Q: What does PBE+D3(BJ)-ATM give for cristobalite-like BPO4?
A: The V/N is 10.6 Å³/atom.
As measured, it has a volume of 10.38 Å³/atom (diffraction).

Q: What does DFT-PBE give for GaInScN3 [P3m1, No. 156] (remark: doubtful)?
A: The εs is 13.5.

Task: estimate the SevenNet-l3i5+D3(BJ) (machine-learned potential) result for ordered InSe0.5S0.5 [P-6m2, No. 187] (remark: without LO-TO splitting).
Answer: top zone-centre optical mode 274 cm^-1

Q: What does DFT (LDA) give for NbHf2ScO8 [Cmm2, No. 35]?
A: The ρ is 7.301 g/cm^3, the average nearest-neighbor distance ⟨dNN⟩ is 2.001 Å, the lattice parameter along the a axis is 6.680 Å, the unit-cell edge length b is 6.751 Å, the lattice parameter c is 6.283 Å and the ⟨d⟩ from the Sc site to its 6 NNs is 2.086 Å.

Q: What does DFT-PBEsol give for ordered Zr0.25Ti0.75Si [Pm, No. 6] (-2.4% axial strain in the [100] direction)?
A: The density of electronic states g(E) within roughly 0.2 eV on either side of the Fermi level is 0.285 states/eV per atom, the strain energy Es is 7.840 meV atom⁻¹ and the uniaxial stress (tension positive) is -6.910 GPa.

Task: estimate the DFT-r2SCAN result for ordered PdSe0.5Te0.5 [P-6m2, No. 187] (biaxially strained by +2% in the (0001) plane, cell otherwise fixed).
Answer: density of electronic states g(E) within roughly 0.2 eV on either side of the Fermi level 0.558 states/eV per atom

Q: What does DFT (LDA) give for BiInGa2O6 [P-3m1]?
A: The lowest zone-center optical phonon frequency (negative if imaginary) is 61.80 cm^-1.

Q: What does DFT-PBEsol give for Co3PtSi4 [R3] (+2.25% shear strain between [11-20] and [0001])?
A: The density of electronic states g(E) within roughly 0.2 eV on either side of the Fermi level is 0.432 states/eV per atom, the strain energy Es is 1.488 meV atom⁻¹ and the stress in shear is 1.838 GPa.

Task: estimate the BLYP result for an isolated sheet of Cu2SO4.
Answer: mean in-plane stiffness (2D Young's modulus) 27.78 N/m

Task: estimate the PET-MAD-S 1.6 (machine-learned potential) result for Ag2AuPd [Pmm2, No. 25] (-3% (001) biaxial strain).
Answer: V/N 16.4 Å³/atom

Task: estimate the PET-MAD-S 1.6 (machine-learned potential) result for MoTiP [Pmn21, No. 31].
Answer: V/N 14.3 Å³/atom

Q: What does GFN1-xTB (tight binding) give for AlGa5As6 [R3, No. 146] (remark: without LO-TO splitting)?
A: The top zone-centre optical mode is 315 cm^-1.

Q: What does PET-OMat-S (machine-learned potential) give for MoW2Si6 [C2/m, No. 12] (+0.75% axial strain in the [100] direction)?
A: The V/N is 13.7 Å³/atom.

Q: What does DFT (LDA) give for ordered Cd0.125Zn0.875S0.75Te0.25 [P3m1, No. 156] (remark: doubtful: it includes the strain energy of another functional's geometry)?
A: The E_form is -0.69 eV atom⁻¹.

Q: What does DFT-PBEsol give for ordered In0.125Al0.875N [Cm, No. 8]?
A: The V/N is 11.0 Å³/atom.

Task: estimate the DFT-PBEsol result for Mn [Fmmm, No. 69] (external pressure of 10 GPa).
Answer: density of electronic states g(E) within roughly 0.4 eV on either side of the Fermi level 1.723 states/eV per atom and largest single-site spin moment (m_max) 1.197 μ_B
As measured, Mn (γ) at ambient pressure has an ordered moment of 2.4 μB (for Mn, antiferromagnetic).

Q: What does MACE-MPA-0 (machine-learned potential) give for rocksalt SnS?
A: The V/N is 25.1 Å³/atom.
In experiments on it, the volume is 24.39 Å³/atom (diffraction).

Q: What does TPSS give for Pt3TiSi3Ge [Pm, No. 6]?
A: The density of electronic states g(E) within roughly 0.2 eV on either side of the Fermi level is 0.551 states/eV per atom.

Task: estimate the DFT-PBEsol result for SnPdNiAu [P3m1, No. 156].
Answer: density of electronic states g(E) within roughly 0.2 eV on either side of the Fermi level 0.505 states/eV per atom and average band velocity magnitude at EF 4.808 10⁵ m/s

Task: estimate the WC result for Sn2HfSiO8 [Cmm2, No. 35] (remark: doubtful: it includes the strain energy of another functional's geometry).
Answer: E_form -2.34 eV atom⁻¹

Task: estimate the DFT-r2SCAN result for ordered Al0.5Ga0.5Sb [P4/mmm, No. 123].
Answer: density of electronic states g(E) within roughly 0.2 eV on either side of the Fermi level 0.521 states/eV per atom and average band velocity magnitude at EF 8.545 10⁵ m/s

Q: What does DFT-r2SCAN give for Hf2W2C3 [R-3m] (+1% uniaxial strain along [0001])?
A: The density of electronic states g(E) within roughly 0.2 eV on either side of the Fermi level is 0.495 states/eV per atom.

Q: What does vdW-DF-cx give for In2GaBN4 [Pm, No. 6]?
A: The me* is 0.10 m_e.

Task: estimate the DFT-PBEsol result for ordered Cd0.5Zn0.5S [P-4m2, No. 115] (+2.25% (001) biaxial strain).
Answer: strain energy Es 4.318 meV atom⁻¹ and mean in-plane stress σ∥ (positive = tensile) 1.438 GPa

Task: estimate the DFT-PBEsol result for Rb2ZnCuCl6 [P-3m1].
Answer: E_form -1.32 eV atom⁻¹

Q: What does DFT-PBEsol give for B3InP4 [P-4m2, No. 115]?
A: The V/N is 14.3 Å³/atom.

Task: estimate the DFT-PBEsol result for CoGe [Pnma, No. 62].
Answer: density of electronic states g(E) within roughly 0.2 eV on either side of the Fermi level 0.826 states/eV per atom

Task: estimate the r2SCAN+D3(BJ) result for ordered Ge0.5Sn0.5S1.5Se0.5 [P3m1, No. 156] (-3% (0001) biaxial strain).
Answer: strain energy Es 22.76 meV atom⁻¹ and mean in-plane stress σ∥ (positive = tensile) -5.646 GPa

Task: estimate the DFT-PBEsol result for Ca2ZrTiO6 [Pmm2] (remark: doubtful).
Answer: directionally averaged hole effective mass (harmonic mean) 1.705 m_e

Q: What does DFT-PBE give for Al6TaTi [Cmmm, No. 65] (biaxially strained by +3% in the (010) plane, cell otherwise fixed)?
A: The density of electronic states g(E) within roughly 0.2 eV on either side of the Fermi level is 0.345 states/eV per atom, the strain energy Es is 25.39 meV atom⁻¹ and the mean in-plane stress σ∥ (positive = tensile) is 8.028 GPa.

Q: What does DFT-PBE give for PbSnBa2O6 [P4/mmm, No. 123] (P4/mmm site ordering, fraction of unlike pairs = 33%)?
A: The V/N is 15.5 Å³/atom.

Q: What does PET-MAD-S 1.6 (machine-learned potential) give for PdPtSi2 [Pmn21, No. 31] (+2% axial strain in the [010] direction)?
A: The V/N is 15.0 Å³/atom.